## C14 Laves phase TiFe2 (space group P63/mmc)
RPBE results
remark: doubtful
electronic DOS in a window of about ±0.4 eV centered on the Fermi energy: 1.093 states/eV per atom
spin polarisation in the vicinity of the Fermi level: -7.81 %
largest atomic spin magnetic moment: 1.591 Bohr magnetons
expt.: ordered moment 1.4 μB (for Fe, the largest, on the 6h site, at 4 K)

## tetragonal ZrPtSi (zirconium platinum silicide) (space group P4_222, No. 93), +0.5% strain applied along the [100] axis
PBEsol results
electronic DOS in a window of about ±0.4 eV centered on the Fermi energy: 0.690 states/eV per atom
E_strain: 0.110 meV atom⁻¹
σ_uniaxial (tensile > 0): 0.397 GPa

## trigonal Zr6C5N (space group P-3m1, No. 164)
vdW-DF-cx results
electronic DOS in a window of about ±0.4 eV centered on the Fermi energy: 0.175 states/eV per atom

## monoclinic ZrHfSi4 (zirconium hafnium silicide) (space group P2/c, No. 13)
LDA results
electronic DOS in a window of about ±0.4 eV centered on the Fermi energy: 0.337 states/eV per atom

## trigonal Sn2Si6C7Ge (space group P3m1, No. 156), -2% biaxial strain parallel to (0001)
PBEsol results
electronic DOS in a window of about ±0.4 eV centered on the Fermi energy: 0.162 states/eV per atom
E_strain: 3.504 meV atom⁻¹
half-trace of the in-plane stress tensor (compression negative): 2.682 GPa

## trigonal P4NI (space group P3m1, No. 156)
LDA results
remark: doubtful
electronic DOS in a window of about ±0.4 eV centered on the Fermi energy: 0.252 states/eV per atom

## tetragonal W2GeSi3 (space group I4_1md, No. 109), under uniaxial strain of +2% in the [001] direction, other dimensions fixed
r2SCAN results
electronic DOS in a window of about ±0.4 eV centered on the Fermi energy: 0.142 states/eV per atom
E_strain: 8.490 meV atom⁻¹
σ_uniaxial (tensile > 0): 9.578 GPa

## rhombohedral CoAl intermetallic (space group R-3m, No. 166), AFM, alternating (0001) planes
PBEsol results
electronic DOS in a window of about ±0.4 eV centered on the Fermi energy: 0.893 states/eV per atom
largest atomic spin magnetic moment: 0.679 Bohr magnetons
ΔE vs. the FM-initialized calculation: -6.06 meV per Co atom

## Ti2Ni (space group Fd-3m)
PBE results
remark: doubtful: the average over energy may be far from the value at the Fermi level itself, and can even change the other way
electronic DOS in a window of about ±0.4 eV centered on the Fermi energy: 1.462 states/eV per atom

## trigonal In6N5P (space group P3m1, No. 156), -0.8% biaxial strain parallel to (0001)
r2SCAN results
electronic DOS in a window of about ±0.4 eV centered on the Fermi energy: 0.058 states/eV per atom
E_strain: 1.665 meV atom⁻¹
half-trace of the in-plane stress tensor (compression negative): -1.810 GPa

## orthorhombic W2Ni2CS (space group Pmn2_1, No. 31)
r2SCAN results
electronic DOS in a window of about ±0.4 eV centered on the Fermi energy: 0.517 states/eV per atom

## trigonal NbWAl10 intermetallic (space group P312, No. 149)
PBE results
remark: doubtful
electronic DOS in a window of about ±0.4 eV centered on the Fermi energy: 0.309 states/eV per atom